Computed values

[DFT (r2SCAN)] NiAs-type PtSn [P63/mmc], -1.5% uniaxial strain along [0001]: mean atomic volume = 20.2 Å^3/atom [experiment: unstrained PtSn (P63/mmc): volume = 19.78 Å³/atom (diffraction)]
[rev-vdW-DF2] NbW3Te8 [Pmm2] (remark: doubtful): DOS within ~0.4 eV of E_F = 0.313 states/eV per atom
[DFT (r2SCAN)] Ta2Nb2CN3 [I4/mmm], at 7.5 GPa: mean atomic volume = 10.6 Å^3/atom
[DFT (LDA)] ordered LaGa0.5Al0.5O3 [C2/m], (001) in-plane biaxial strain of +1%: mean atomic volume = 11.1 Å^3/atom